Calculated properties

## zinc-blende ZnS
r2SCAN+rVV10 results
formation enthalpy: -1.0 eV/atom
measured: formation enthalpy -206.1 kJ/mol

## ScHBr2 (space group Immm)
r2SCAN meta-GGA results
formation enthalpy: -1.4 eV/atom